Computed values

When HgSe (F-43m) is measured, the highest zone-centre phonon is 133 cm⁻¹ (90 K, Raman scattering). We ran DFT (r2SCAN) on wurtzite mercury selenide (remark: without LO-TO splitting) and found that its highest zone-center phonon is 174 cm⁻¹.
We ran DFT (PBE) on rock-salt InSe (Fm-3m) and found that its elastic constant C44 is 14.48 GPa.